In3ScO6 (R3)
functional: GGA-PBE
formation energy from the elements: -1.98 eV per atom

In3N8Sc5 (Pmm2), uniaxial [010] strain of +0.8%
functional: PET-OMat-S (machine-learned potential)
volume: 12.1 Å3/atom

S6Sn2Ti, ultrathin sheet
functional: RPBE
calculated direct gap Eg,dir: 1.010 eV

BiBr6Cs2Tl (Fm-3m), biaxial ε∥ = -1.6%, (001) plane
functional: GGA-PBE
calculated E_gap: 1.55 eV

C5Si4Sn (I-4)
functional: MACE-MPA-0 (machine-learned potential)
remark: without LO-TO splitting
highest phonon wavenumber at q = 0 (without LO–TO splitting): 776 cm^-1

Bi2O6PbSn (R3)
functional: DFT-LDA
lowest zone-centre optic mode frequency (negative when imaginary): 83.11 cm^-1
mean high-frequency relative permittivity: 6.847
isotropically averaged refractive index n(λ → ∞): 2.617
extraordinary minus ordinary refractive index: -0.104

Ruddlesden-Popper Ba2SnO4 (I4/mmm), -1.2% biaxial strain in the (001) plane
functional: CHGNet 0.3.0+D3(BJ) (machine-learned potential)
remark: without LO-TO splitting
highest phonon wavenumber at q = 0 (without LO–TO splitting): 588 cm^-1

GeO8Sn3 (P2), +2% strain along the [010] axis, no transverse cell relaxation
functional: GGA-PBEsol
mean nearest-neighbour distance: 1.976 Å
shortest center-to-vertex distance in the O coordination polyhedron: 1.900 Å
longest center-to-vertex distance in the O coordination polyhedron: 2.182 Å

CdSeTeZn (R3m)
functional: GGA-PBE
formation energy from the elements: -0.56 eV per atom

CoMo2NiSi2 (R-3m), biaxial ε∥ = +1%, (0001) plane
functional: MACE-MPA-0 (machine-learned potential)
remark: doubtful: it relaxed to a cell whose proportions differ from the given one's by over 8%
strain energy: 1.004 meV per atom
half-trace of the in-plane stress tensor (compression negative): 1.140 GPa

Al5GaN6 (Pm)
functional: GGA-PBE
remark: doubtful
CBM effective mass: 0.38 m_0

AlI2Pd3Ti2 (I-4m2)
functional: r²SCAN+rVV10
near-Fermi-level density of states (DOS, window half-width ≈ 0.2 eV): 0.768 states/eV per atom

HfO2 (P42/nmc)
functional: PBE0
calculated E_gap: 7.07 eV
expt.: HfO2 (monoclinic, P21/c): band gap = 5.7 eV

GeN8Si4Sn (Pm), uniaxial [100] strain of +1.2%
functional: GGA-PBE
remark: doubtful
harmonic average of the effective mass of holes over crystal directions: 1.429 m_0

I2Li4PbSe2 (P4/mmm)
functional: MACE-MPA-0 (machine-learned potential)
remark: without LO-TO splitting
highest phonon wavenumber at q = 0 (without LO–TO splitting): 428 cm^-1

Hf5N6Zr (P2/m), +1% strain along the [010] axis, no transverse cell relaxation
functional: GGA-PBEsol
near-Fermi-level density of states (DOS, window half-width ≈ 0.4 eV): 0.301 states/eV per atom
strain energy: 1.653 meV per atom
uniaxial stress σ (positive in tension): 4.753 GPa

SnPt2S6 (P-31m), -2% biaxial strain in the (0001) plane
functional: GLLB-SC
harmonic average of the effective mass of holes over crystal directions: 0.877 m_0

AlO3Sc (C2/m)
functional: RPBE
volume: 11.7 Å3/atom
expt.: AlO3Sc (Pnma): volume = 9.30 Å³/atom (293 K, diffraction)

CaMgPI (R3m), on the lattice of CaMgPBr
functional: PBE+D3
calculated direct gap Eg,dir: 2.323 eV

AlInN2 (R3m)
functional: MS2
CBM effective mass: 0.13 m_0

GaN (P-6m2)
functional: vdW-DF-C09
remark: doubtful: it relaxed to a cell whose proportions differ from the given one's by over 8%
volume: 12.9 Å3/atom
expt.: GaN (P63mc): volume = 11.52 Å³/atom (diffraction)

Al2CS (R3m), -3.6% biaxial strain in the (0001) plane
functional: MACE-MPA-0 (machine-learned potential)
strain energy: 41.69 meV per atom
half-trace of the in-plane stress tensor (compression negative): -12.90 GPa

AlGa2In2Sb5 (Imm2), under biaxial strain of +3% in the (001) plane, other dimensions fixed
functional: GGA-PBE
remark: doubtful
strain energy: 15.75 meV per atom

Pr2CoZrO6 (Fm-3m)
functional: MACE-MPA-0 (machine-learned potential)
volume: 13.0 Å3/atom

Mg2Pt (P6222), biaxial ε∥ = -2%, (10-10) plane
functional: GGA-PBEsol
calculated E_gap: 0.00 eV

AlIn3N4 (Pm), biaxial ε∥ = +0.75%, (100) plane
functional: PET-OMat-S (machine-learned potential)
volume: 14.7 Å3/atom

KLiO6Ta2 (R3), biaxial ε∥ = +0.75%, (0001) plane
functional: r²SCAN
strain energy: 0.702 meV per atom
half-trace of the in-plane stress tensor (compression negative): 1.278 GPa

FeLi2Se3 (Cm)
functional: GGA-PBEsol
magnetic moment: 0.00 μB per atom

BrOV, ultrathin sheet
functional: HSE
remark: doubtful: this k-mesh is coarse for a metal
ionization potential: 6.92 eV

monoclinic Ge2In2O7
functional: r²SCAN
shortest center-to-vertex distance in the In coordination polyhedron: 2.128 Å
longest center-to-vertex distance in the In coordination polyhedron: 2.234 Å

LaCu2 (P6/mmm), at 2 GPa
functional: GGA-PBEsol
lowest zone-centre optic mode frequency (negative when imaginary): 132.5 cm^-1

BiCaPZn2 (Pmmm)
functional: PET-MAD-S 1.6 (machine-learned potential)
polycrystalline shear modulus in the Voigt-Reuss-Hill approximation: 28.16 GPa
Hill Young's modulus EH: 71.90 GPa
Poisson's ratio (Voigt–Reuss–Hill average): 0.277
polycrystalline longitudinal sound velocity: 3.952 km/s
transverse acoustic velocity vT in polycrystalline form: 2.196 km/s
Debye temperature from elastic constants: 254.7 K